Computed values

HSE predicts that Be2GeCl6 in C2/c has a calculated minimum direct band gap of 4.31 eV and a calculated Eg^SOC of 4.31 eV. HSE predicts that CoMnB2O5 in P-1 has a calculated minimum direct band gap of 4.37 eV. HSE gives C30H16N4 in P-1 a calculated minimum direct band gap of 1.09 eV and a calculated Eg^SOC of 1.05 eV. r²SCAN+rVV10 predicts that TmInSnBr6 in P312 (remark: 4f levels left out) has a calculated minimum direct band gap of 3.11 eV, a calculated Eg^SOC of 2.94 eV and a calculated minimum vertical band gap in the presence of SOC of 3.05 eV. r²SCAN gives ordered Na1.5Li0.5ZrS3 in C2/m a calculated minimum direct band gap of 2.16 eV. HSE gives magnesium metastannate in Pnma a calculated minimum direct band gap of 4.01 eV, a calculated Eg^SOC of 3.99 eV and a calculated minimum vertical band gap in the presence of SOC of 4.01 eV. Measurements on MgSnO3 (phase not stated) find an optical gap of 3.38 eV (film, direct allowed, spray-deposited from 1:1 Mg:Sn solution, annealed at 500 C, Tauc plot). r²SCAN gives ordered Hg0.5Zn0.5S in R3m a calculated minimum direct band gap of 0.79 eV and a calculated Eg^SOC of 0.77 eV. HSE gives Ac(HF)(BF4)2F in P21/m a calculated minimum direct band gap of 10.06 eV, a calculated Eg^SOC of 10.02 eV and a calculated minimum vertical band gap in the presence of SOC of 10.02 eV. HSE predicts that Fr2CeAgI6 in Fm-3m has a calculated minimum direct band gap of 3.94 eV. HSE gives LiCaAlN2 in P2_1/c a calculated minimum direct band gap of 4.04 eV and a calculated Eg^SOC of 4.02 eV. HSE predicts that Li3MnPdO6 in C2 has a calculated minimum direct band gap of 0.27 eV. HSE predicts that perovskite manganese metastannate in Pnma has a calculated minimum direct band gap of 2.51 eV and a calculated Eg^SOC of 2.48 eV. HSE predicts that LaTcO4Cl in C2/m has a calculated minimum direct band gap of 1.81 eV. HSE gives YbB2O4 in Pbcn a calculated minimum direct band gap of 2.12 eV, a calculated Eg^SOC of 1.50 eV and a calculated minimum vertical band gap in the presence of SOC of 1.50 eV. HSE gives Na3In(PO4)2 in P2_1/c a calculated minimum direct band gap of 5.64 eV and a calculated Eg^SOC of 5.50 eV. HSE gives 2H-gadolinium diiodide a calculated minimum direct band gap of 1.68 eV and a calculated Eg^SOC of 0.89 eV. HSE gives C6H6AgBF4N4 in Pc a calculated minimum direct band gap of 4.59 eV and a calculated Eg^SOC of 4.58 eV. HSE predicts that gallium phosphate in C222_1 has a calculated minimum direct band gap of 6.63 eV and a calculated Eg^SOC of 6.63 eV. In the lab, GaPO4 (P3121) shows a band gap of 7.1 eV. HSE gives C7H9NO3 in P2_12_12_1 a calculated minimum direct band gap of 4.03 eV and a calculated Eg^SOC of 4.02 eV. HSE predicts that RbPHS3 in C2/m has a calculated minimum direct band gap of 3.43 eV and a calculated Eg^SOC of 3.36 eV. HSE gives VSbSe3 in Pnma a calculated minimum direct band gap of 0.79 eV and a calculated Eg^SOC of 0.77 eV. HSE gives K2LiPu3O12 in R-3m a calculated minimum direct band gap of 2.59 eV. HSE gives Ag5Co2F12 in C2/m a calculated minimum direct band gap of 1.60 eV. r²SCAN+rVV10 predicts that Ba4GeP4 in P4_2/nmc has a calculated minimum direct band gap of 0.62 eV.